B2 Cr1 O6 Sc1 (space group R-3) by hybrid DFT (HSE06) -> V/N 9.3 Å^3/atom
Rh2Sn (space group Pnma) by DFT (r2SCAN) -> V/N 15.7 Å^3/atom [expt.: volume = 15.94 Å³/atom (diffraction)]
Ag2 F4 Li1 (space group Fddd) by DFT (r2SCAN) -> V/N 13.4 Å^3/atom
Pb7Bi4Se13 (space group C2/m) by r2SCAN+rVV10 -> V/N 29.1 Å^3/atom [expt.: volume = 28.43 Å³/atom (100 K, diffraction)]
TmNi2Al3 (space group P6/mmm) by DFT (r2SCAN) -> V/N 15.3 Å^3/atom
Ca1 La3 Pt2 (space group Pmc2_1) by DFT (r2SCAN) -> V/N 28.6 Å^3/atom
Ca1 Co2 Si2 (space group I4/mmm) by DFT (r2SCAN) -> V/N 14.8 Å^3/atom
Al1 La1 (space group Cmcm) by DFT (r2SCAN) -> V/N 26.6 Å^3/atom
VMo3 (space group Fm-3m) by DFT (r2SCAN) -> V/N 15.0 Å^3/atom
Al3 Fe1 Si2 Y3 (space group P-62m) by DFT (r2SCAN) -> V/N 19.1 Å^3/atom
B2 TiOs by DFT (r2SCAN) -> V/N 14.6 Å^3/atom [expt.: volume = 14.61 Å³/atom (diffraction)]
C4 Hf1 Ti3 (space group Pm-3m) by DFT (r2SCAN) -> V/N 10.8 Å^3/atom
C2 N1 Ti3 (space group Immm) by DFT (r2SCAN) -> V/N 9.9 Å^3/atom
As2 Ba2 O8 Pd1 (space group C2/m) by r2SCAN+rVV10 -> V/N 17.2 Å^3/atom
Al1 In3 Rh4 (space group P4/mmm) by DFT (r2SCAN) -> V/N 15.7 Å^3/atom
Ga2 N1 Ta3 (space group P4_132) by DFT (r2SCAN) -> V/N 14.2 Å^3/atom